First-principles data

When La2Pt3Sn5 (Cmc21, No. 36) is calculated with r2SCAN meta-GGA, the mean atomic volume is 23 Å³/atom.
When ThAu2 (P6/mmm) is calculated with r2SCAN meta-GGA, the mean atomic volume is 23 Å³/atom. In experiments on ThAu2 (P6/mmm), the volume is 22.25 Å³/atom (diffraction).